Computed values

With DFT-PBEsol, we obtain for AgCuGa2 [I-4m2, no. 119] (remark: without LO-TO splitting) a highest optical phonon frequency at Γ of 181 cm⁻¹.

Calculations on pyrite-type palladium dinitride with DFT-r2SCAN yield a mean atomic volume of 10.5 A^3/atom.

Calculations on ZrSn3S6Se2 [C2/m, no. 12] with DFT-PBEsol yield a mean atomic volume of 23.9 A^3/atom.

With DFT (LDA), we obtain for Zr2CrN [R-3m] a magnetic moment of 0.63 μB per atom.

With DFT-r2SCAN, we obtain for K2Tl3InBr6 [C2, no. 5] (ε_biax = +1.5% in the (001) plane) a lowest zone-center optical phonon frequency (negative if imaginary) of 16.51 cm⁻¹, a mean clamped-ion dielectric constant of 3.857 and a mean long-wavelength refractive index of 1.964.

With DFT-HSE06, we obtain for niobium iron antimonide half-Heusler (ε_biax = -3% in the (001) plane) a calculated minimum direct band gap of 2.039 eV.

With HSEsol+SOC, we obtain for InSnSb [P3m1, no. 156] (uniaxially strained by +1.5% along [0001], zero transverse strain) a calculated band gap of 0.00 eV.

Calculations on K2NaP [F-43m, no. 216] with MACE-MPA-0 (machine-learned potential) yield a bulk elastic modulus of 23 GPa.

Calculations on anti-NiAs-type niobium(III) nitride ((11-20) biaxial strain, ε_∥ = +1%, ε_⊥ = 0) with DFT-HSE06 yield a calculated band gap of 0.00 eV. Experimentally, unstrained NbN (Fm-3m) has a band gap of 0 eV (a metal, no gap).

With DFT-r2SCAN, we obtain for zirconium(IV) molybdate [C2/m, no. 12] (remark: doubtful: it includes the strain energy of another functional's geometry) an enthalpy of formation of -2.53 eV/atom.

Calculations on FrRbAg2Te2 [P-3m1, no. 164] (at 3 GPa) with DFT-HSE06 yield an a-axis length of 4.756 Å, a lattice constant c of 10.23 Å, a density of 6.459 g/cm^3, an average nearest-neighbor distance of 3.081 Å, a min. Fr–1NN distance of 3.864 Å and a largest Fr–ligand distance in the first coordination shell of 3.870 Å.

Calculations on Mg5CdTe6 [P31m] with DFT-PBEsol yield a mean atomic volume of 33.5 A^3/atom.

Calculations on MnNiIrPt [Pmmm, no. 47] with DFT-PBEsol yield a lowest zone-center optical phonon frequency (negative if imaginary) of 120.3 cm⁻¹.

Calculations on CuIn2PSe2 [I-4m2, no. 119] (at 8 GPa) with DFT-r2SCAN (remark: doubtful) yield a lowest zone-center optical phonon frequency (negative if imaginary) of 34.34 cm⁻¹.

Calculations on Y2Ir2Cd [Immm, no. 71] with PET-OMat-S (machine-learned potential) yield a VRH shear modulus G of 32.83 GPa, an E_VRH of 89.51 GPa, a Poisson's ratio ν_H in the Hill approximation of 0.363, a longitudinal acoustic velocity (polycrystalline average) of 3.842 km s⁻¹, a polycrystalline transverse sound velocity of 1.781 km s⁻¹ and a θ_D from elastic constants of 214.3 K.

With SG4, we obtain for rhombohedral perovskite lanthanum aluminium oxide a mean atomic volume of 10.7 A^3/atom. In the lab, it shows a volume of 10.85 Å³/atom (diffraction).

With DFT-HSE06, we obtain for Ga2Al2N3P [P3m1] (+1.6% biaxial strain in the (0001) plane, other dimensions held) a lowest zone-center optical phonon frequency (negative if imaginary) of 80.43 cm⁻¹.

Calculations on L12 ZrAl3 [Pm-3m] (at 12 GPa) with EAM (force field) yield a lowest zone-center optical phonon frequency (negative if imaginary) of 155.0 cm⁻¹.

Calculations on ordered Cs0.5Rb0.5HCl2 [I422, no. 97] with DFT-r2SCAN yield an a-axis length of 7.243 Å, a lattice constant c of 8.682 Å, a density of 2.641 g/cm^3 and an average nearest-neighbor distance of 2.043 Å.

With DFT-PBEsol, we obtain for Al5N2As3 [I-4m2, no. 119] a bulk elastic modulus of 107 GPa.

With LAK, we obtain for α-elemental tin a mean atomic volume of 38.0 A^3/atom. Experiment gives it a volume of 34.19 Å³/atom (diffraction).

Calculations on Hf2GeN [P6_3/mmc, no. 194] (ε_biax = -2.4% in the (0001) plane) with DFT-r2SCAN yield an average DOS within approximately ±0.2 eV of the Fermi level of 0.325 states/eV per atom, an E(ε) − E(0) of 11.85 meV per atom and an average in-plane normal stress (+ tensile, − compressive) of -5.335 GPa.

With DFT-PBEsol, we obtain for BaAu2SnS4 [I222] a m_h* (harmonic average over directions) of 0.477 m₀, a VRH shear modulus G of 10.43 GPa, an E_VRH of 28.27 GPa, a Poisson's ratio ν_H in the Hill approximation of 0.355 and a longitudinal acoustic velocity (polycrystalline average) of 2.700 km s⁻¹.

Calculations on potassium metagallate [P-3m1, no. 164] with DFT-PBEsol yield a m_e* of 0.32 m₀.